DFT (PBE) run on Lu2Fe2CoSi5 [Ibam] finished: cell length a = 9.319 Å, cell length b = 11.70 Å, c lattice constant = 5.271 Å
PBE+D4 run on ordered Cd0.5Zn0.5Se0.5S0.5 [Pmm2], -3% biaxial strain in (001), no Poisson relaxation finished: elastic strain energy = 18.50 meV per atom, avg. in-plane stress (+ = tension) = -4.444 GPa
DFT-LDA run on ScBN2 [Pna21] finished: electron effective mass = 0.90 m₀
WC run on KCuCl3 [Pm-3m], on the lattice of KCdCl3 finished: electronic density of states near the Fermi level (within about 0.2 eV) = 0.471 states/eV per atom, maximum local spin moment = 0.000 Bohr magnetons
r2SCAN meta-GGA run on Au3Mg2 [P-3m1] finished: electronic density of states near the Fermi level (within about 0.2 eV) = 0.327 states/eV per atom
HSEsol run on ordered Hf0.5Ti0.5O2 [I-4m2], sheared by +0.75% between the [110] and [001] axes (remark: doubtful: the cells may differ in a second way, such as a distortion that only some of them made, so their differences needn't come from the stated change) finished: calculated VBM–CBM gap = 4.0 eV [experiment: Hf0.5Ti0.5O2 (orthorhombic, Pbcn): optical gap 3.42 eV (film, annealed, indirect allowed transition, XPS Hf:Ti 0.38:0.62, optical absorption)]
LDA (VWN) run on platinum diselenide, sheet, uniaxial strain of +0.5% in the sheet plane, transverse to the shortest primitive vector finished: calculated VBM–CBM gap = 1.3 eV
PET-OMat-S (machine-learned potential) run on PbMg4Se5 [I4/mmm], at 3 GPa finished: atomic volume = 22 Å³ per atom
DFT (PBEsol) run on BiInNi2O6 [R3] finished: ΔHf = -1.1 eV per atom
HSE06@PBE run on corundum-type gallium oxide, ε_biax = -1% in the (0001) plane finished: calculated VBM–CBM gap = 4.6 eV [experiment: unstrained Ga2O3 (α, corundum, R-3c): band gap 5.1 eV]
PET-MAD-S 1.6 (machine-learned potential) run on IrBiS [Pmn21] finished: ΔHf = -0.3 eV per atom
DFT (PBE) run on MnCoNi6 [P4/mmm] finished: electronic density of states near the Fermi level (within about 0.2 eV) = 1.145 states/eV per atom, spin polarization near the Fermi level = -62.11 %, maximum local spin moment = 3.266 Bohr magnetons
DFT (PBE) run on HgSnS2, sheet finished: ΔHf = -0.2 eV per atom
DFT (PBEsol) run on body-centered cubic lanthanum finished: atomic volume = 35 Å³ per atom [experiment: La (Fm-3m): volume 37.30 Å³/atom (diffraction)]
DFT (PBEsol) run on ordered W0.75Mo0.25O3 [P4mm] finished: atomic volume = 14 Å³ per atom
AM05 run on Cs2SnCdI6 [P4/m], ε_biax = -0.75% in the (100) plane finished: calculated VBM–CBM gap = 0.6 eV
HSE06@PBE run on AlBN2 [P3m1], ε_biax = +1.5% in the (0001) plane finished: calculated VBM–CBM gap = 5.7 eV
DFT (PBE) run on In2GaAl4P7 [Imm2], +1% biaxial strain in (001), no Poisson relaxation finished: calculated VBM–CBM gap = 1.4 eV
HSE06@PBE run on ordered Cs0.5Na0.5Cl [R-3m], ε_biax = +1.5% in the (0001) plane finished: calculated VBM–CBM gap = 5.8 eV
DFT (PBEsol) run on TaWMoP3 [Amm2] finished: electronic density of states near the Fermi level (within about 0.2 eV) = 0.427 states/eV per atom
PET-OMat-S (machine-learned potential) run on GeCSi6 [R3], ε_biax = -2% in the (0001) plane finished: atomic volume = 16 Å³ per atom
r2SCAN meta-GGA run on HfZrSiPd [Pm] finished: ΔHf = -0.7 eV per atom
WC run on LuGa2AlO6 [Cm] (remark: doubtful: it includes the strain energy of another functional's geometry) finished: ΔHf = -2.6 eV per atom
HSE06@PBE run on Sr2PbSnO6 [C2/m], ε_biax = +1.5% in the (001) plane finished: calculated VBM–CBM gap = 1.7 eV